Simulation summary

Al3P2Sb (I-4m2, tetragonal) by WC (remark: doubtful) -> reciprocal of the direction-averaged inverse hole effective mass 0.272 m₀
Mg2Ge (I4/mcm) by PBEsol -> density of states within about 0.2 eV of the Fermi energy 0.392 states/eV per atom, Drude plasma energy ħω_p averaged over directions 6.865 eV, ωp (basal plane) 5.333 eV, c-axis unscreened plasma energy 9.193 eV, direction-averaged ρλ 11.05 10⁻¹⁶ Ω m², ρλ figure of merit for basal-plane transport 15.38 10⁻¹⁶ Ω m²
ScSe (scandium monoselenide) (P63/mmc, hexagonal), in the unit cell of ScTe by r2SCAN -> elastic stiffness constant C13 22.64 GPa, elastic stiffness constant C33 70.47 GPa, elastic stiffness constant C44 27.88 GPa, ν (Hill average) 0.159, vL (polycrystal) 3.862 km/s, transverse sound velocity vt of the polycrystalline aggregate 2.460 km/s
Ca3MgO4 (Pm-3m, cubic) by PBE -> formation enthalpy -2.8 eV/atom
TaHf2C3 (P-3m1, trigonal), in the unit cell of TaNb2C3 by PBEsol -> ρλ product along [001] 11.60 10⁻¹⁶ Ω m²
ordered ScAl0.5In2.5 (I4/mmm, tetragonal) by PET-OMAD-S (machine-learned potential) -> transverse sound velocity vt of the polycrystalline aggregate 2.104 km/s, Debye temperature from elastic wave velocities 253.9 K
CsAu (caesium auride) (Pm-3m, cubic) by TASK -> me* 0.28 m₀
AlB2-type zirconium boride (P6/mmm, hexagonal), biaxially strained by -0.5% in the (10-10) plane by PBEsol -> density of states within about 0.2 eV of the Fermi energy 0.102 states/eV per atom, Drude plasma energy ħω_p averaged over directions 4.470 eV, direction-averaged ρλ 22.70 10⁻¹⁶ Ω m², strain energy 0.974 meV per atom, ⟨σ∥⟩ (tension positive) -3.144 GPa
anti-CdCl2-type dicesium oxide, under an applied pressure of 4.5 GPa by PET-OMAD-S (machine-learned potential) -> atomic volume 26 Å³/atom [experimental value: Cs2O (R-3m) at ambient pressure: volume 33.10 Å³/atom (diffraction)]
rock-salt NaBr (Fm-3m) by r2SCAN -> calculated band gap 5.0 eV [experimental value: band gap 7.5 eV (rock-salt, approximate)]
wurtzite zinc monoxide (P63mc, hexagonal), +2% uniaxial deformation along [0001], cell otherwise fixed by PBEsol -> strain energy 2.890 meV per atom, axial stress under uniaxial loading (tensile positive) 4.251 GPa
RuCu2Al (F-43m) by MACE-MPA-0 (machine-learned potential) -> atomic volume 13 Å³/atom
SrAlSiH (P3m1), -1.5% biaxial strain in the (0001) plane by PBEsol -> calculated smallest direct gap 1.385 eV
CdZn2S3 (I-4m2, tetragonal) by PBEsol -> lowest zone-center optical phonon frequency (negative if imaginary) 60.02 cm-1, relative permittivity εr (electronic contribution, averaged over directions) 6.212, directionally averaged lattice thermal conductivity κL at 300 K 13.11 W/m·K, 300 K lattice thermal conductivity (LTC) transverse to the c axis 14.47 W/m·K, Tr(κL)/3 at 300 K with zero isotopic mass variance 14.00 W/m·K, long-wavelength index of refraction (isotropic average) 2.492
rock-salt NaCl (Fm-3m, cubic), under an applied pressure of 6 GPa by HSE06 -> calculated band gap 7.3 eV [experimental value: NaCl (Fm-3m) at ambient pressure: band gap 9.0 eV]
Nb3CN2 (I4/mmm, tetragonal) by PET-OMat-S (machine-learned potential) -> formation enthalpy -0.8 eV/atom